Calculated properties

compound; space group; system; method; remark; result; experiment
AgB3P3; Pm, monoclinic; -; PET-OMAD-S (machine-learned potential); without LO-TO splitting; highest-frequency Γ mode without LO–TO splitting 1021 cm^-1; -
W2S3Se; -; two-dimensional crystal; HSEsol; -; calculated Eg (direct) 2.352 eV; -
CoRh2O4; Fd-3m; -1% biaxial strain in the (001) plane; r2SCAN; -; calculated Eg (direct) 0.974 eV; -
SnSiO3; Amm2, orthorhombic; -; PBEsol; doubtful: it includes the strain energy of another functional's geometry; formation energy -1.3 eV atom⁻¹; -
SnGeSTe; Cm, monoclinic; -3% uniaxial strain along [010], other dimensions held; PBE; -; "strain energy 6.268 meV per atom; uniaxial stress σ (positive in tension) -2.465 GPa"; -
Bi2SSeTe; -; two-dimensional crystal; HSE03; -; calculated Eg (direct) 1.769 eV; -
θ-Al2O3; C2/m; -; PBE; -; effective mass of electrons 0.37 m0; -
Hf2TiNb2N5; Immm, orthorhombic; -; MACE-MPA-0 (machine-learned potential); -; "arithmetic mean of the Voigt and Reuss shear moduli 100.1 GPa; E_VRH 265.7 GPa; Poisson's ratio (Voigt–Reuss–Hill average) 0.327; longitudinal wave velocity of the polycrystalline aggregate 6.260 km s⁻¹; polycrystalline transverse sound velocity 3.172 km s⁻¹; Debye temperature (elastic) 475.6 K"; -
spinel MgRh2O4; Fd-3m, cubic; -; revPBE; -; calculated energy band gap 1.1 eV; -
t-Se; -; -4.5% uniaxial strain along [1-100]; PBE+D3(BJ); -; lowest optical-branch frequency at the BZ center (negative for an imaginary mode) 127.4 cm^-1; -
InGaB2N4; P3m1; -; PBE; -; effective mass of electrons 0.31 m0; -
MgZn6O7; Cm, monoclinic; +1% biaxial strain in the (001) plane; PBE; -; calculated Eg (direct) 0.893 eV; -
AlBN2; P-6m2, hexagonal; -; PBE+D4; -; lowest optical-branch frequency at the BZ center (negative for an imaginary mode) -49.26 cm^-1; -
mitrofanovite Pt3Te4; R-3m; +2% biaxial strain in the (0001) plane; r2SCAN+rVV10; -; atomic volume 24 Å³ per atom; unstrained Pt3Te4 (R-3m): volume 23.21 Å³/atom (diffraction)
CoCdIn4; I4/mcm; -; PBE; -; "lattice parameter a 6.854 angstrom; c-axis lattice parameter 11.23 angstrom"; -
InCuH2O2; C2, monoclinic; -; WC; -; mean density of states in a window of roughly ±0.2 eV centred on EF 0.039 states/eV per atom; -